Computed values

Calculations on α-SnO in P4/nmm with DFT-LDA yield a volume of 16.7 Å³/atom. In the lab, it shows a volume of 17.46 Å³/atom (diffraction).
Calculations on the neutral Se vacancy (site 3 of 3) in Pb₃Se₂Te in P2/m (supercell size: 24 atoms, reference: pure elements) with DFT (PBEsol) yield a formation energy of 2.09 eV.
Calculations on a (112̄0) slab of lithium barium copper phosphide (LiBa₂CuP₂) in P6̄m2 (d_slab = 6.4 Å) with HISS yield an electron affinity of 2.03 eV.
Calculations on a substitutional Pt impurity at the Cd site in cadmium arsenide (CdAs₂) in I4₁22 (1 out of 8) with MACE-MPA-0 (machine-learned potential) yield a substitution energy of 0.30 eV.
With r2SCAN meta-GGA, we obtain for a substitutional Pd impurity at the Cu site in intermetallic TiIr₂Cu in P4/mmm (1 out of 8) a density of states within about 0.4 eV of the Fermi level of 0.696 states/eV per atom.
Calculations on intermetallic Cr₂Co in I4/mmm with MACE-MPA-0 (machine-learned potential) yield an elastic constant C44 of 75.97 GPa, a Poisson's ratio (Hill average) of 0.372, a longitudinal speed of sound in a polycrystal of 5.544 km/s, a transverse speed of sound in a polycrystal of 2.503 km/s and an elastic Debye temperature of 377.4 K.
With HSE06 hybrid DFT, we obtain for ordered Sr₂Al₂.₅Ga₀.₅ in Amm2 (remark: doubtful: the cell and its end members may not have kept one structure) an energy of mixing from Sr2Ga3 and Sr2Al3 in the Cmcm structure of -1.057 meV/atom.
Calculations on Zn₂GeSiAs₄ in I4̄ with MACE-MPA-0+D3(BJ) (machine-learned potential) yield a volume of 22.0 Å³/atom.
Calculations on intermetallic BaMgAg₂In (100) in I4̄m2 (d_slab = 9.0 Å) with r²SCAN+SOC (remark: doubtful: it includes the strain energy of another functional's geometry) yield a surface energy of 0.70 J/m2.
With DFT (PBEsol), we obtain for Hf2GaN in P63/mmc a volume of 15.1 Å³/atom.
Calculations on a (001) slab of vanadium molybdenum oxide (V₂MoO₆) in P4₂/mnm (d_slab = 12.3 Å) with HSE06 hybrid DFT yield a net magnetic moment of 0.44 μB/atom.
With r2SCAN meta-GGA, we obtain for tantalum molybdenum niobium carbide (Ta₉MoNb₂C₆) in Cm (two solute atoms near each other) a density of states within about 0.4 eV of the Fermi level of 0.314 states/eV per atom.
With HSE06 hybrid DFT, we obtain for a (101̄1) slab of strontium oxide (SrO) in P6₃/mmc (d_slab = 14.9 Å) a mean distance to the nearest neighbour of 2.400 Å, a distance between the film's outermost nuclei of 13.60 Å and a shortest distance between two atoms of 2.278 Å.
With r²SCAN-L, we obtain for the neutral Zr vacancy (site 1 of 2) in zirconium nickel bismuth antimonide (Zr₃Ni₄Bi₂Sb₂) in Fmm2 (supercell size: 33 atoms, reference: pure elements) (remark: doubtful: it includes the strain energy of another functional's geometry) a formation energy of 3.65 eV.
Calculations on Zn substituting for Cu in Fr2CuF6 in Fm-3m (1 in 4) with r2SCAN meta-GGA (remark: doubtful) yield a net spin moment of the cell of 1 μB.
Calculations on Zr₄InGeN₂ (112̄0) in P6̄m2 (d_slab = 6.5 Å) with r2SCAN meta-GGA yield a mean distance to the nearest neighbour of 2.332 Å, a distance between the film's outermost nuclei of 5.303 Å and a shortest distance between two atoms of 2.071 Å.
Calculations on the neutral Sc vacancy in intermetallic MgScRh₄ in F4̄3m (24-atom host supercell) with v2-sregTM yield a density of states within about 0.4 eV of the Fermi level of 0.904 states/eV per atom.
Calculations on Zr₂HfSiO₈ in I4̄ with DFT (PBEsol) yield a volume of 10.6 Å³/atom.
Calculations on the (001) surface of PaCl4 in I41/amd (7.5 Å film) with HISS yield a net magnetic moment of 0.20 μB/atom.
Calculations on intermetallic Sc₃Zr (110) in P4/mmm (d_slab = 4.5 Å) with HSE06 hybrid DFT yield a density of states within about 0.2 eV of the Fermi level of 1.152 states/eV per atom.
With HSE06 hybrid DFT, we obtain for Ag₃SbTe₄ in C2/m a density of states within about 0.4 eV of the Fermi level of 0.371 states/eV per atom.
Calculations on intermetallic Ni₆CuAl₅ in Immm with TM yield a density of states within about 0.4 eV of the Fermi level of 0.514 states/eV per atom.
Calculations on a substitutional As impurity at the N site in ordered Sc₁.₅Al₀.₅N in P6₃/mmc (1 out of 16) with r²SCAN+rVV10 yield a density of states within about 0.4 eV of the Fermi level of 0.327 states/eV per atom.
With r²SCAN+SOC, we obtain for a substitutional Zn impurity at the Ge site (site 2 of 2) in strontium gold germanide (Sr₂AuGe₃) in Fmmm (1 out of 12) (remark: doubtful: it includes the strain energy of another functional's geometry) a substitution energy of 0.39 eV.
Calculations on a sheet of NbPtS2Se2 in Pm (1 layer) with HSEsol (remark: doubtful) yield a work function of 5.15 eV.
With MACE-MPA-0 (machine-learned potential), we obtain for intermetallic Zr₂Co₂Au in P4/mbm a volume of 16.4 Å³/atom.
Calculations on Rb₂TeBr₆ (101) in I4/m (d_slab = 18.6 Å) with r2SCAN meta-GGA yield an electron affinity of 3.91 eV.
With HSE06 hybrid DFT, we obtain for Nb3V3CoRh in R3 a theoretical band gap of 0.00 eV.
With HSE06 hybrid DFT, we obtain for a substitutional Al impurity at the Cd site (site 4 of 4) in magnesium cadmium sulfide (MgCd₂S₃) in P3m1 (1 out of 12) (remark: doubtful: it includes the strain energy of another functional's geometry) a substitution energy of 0.29 eV.
With r2SCAN meta-GGA, we obtain for V2Ru2Ga in Cmcm a volume of 13.4 Å³/atom.
Calculations on Rb₂H₂Te (010) in C2/c (d_slab = 8.9 Å) with HSE06 hybrid DFT yield a theoretical band gap of 2.83 eV.
Calculations on a substitutional Au impurity at the vanadium site in zircon-type LuVO₄ in I4₁/amd (1 out of 8) with mBEEF (remark: doubtful: it includes the strain energy of another functional's geometry) yield a substitution energy of 11.99 eV.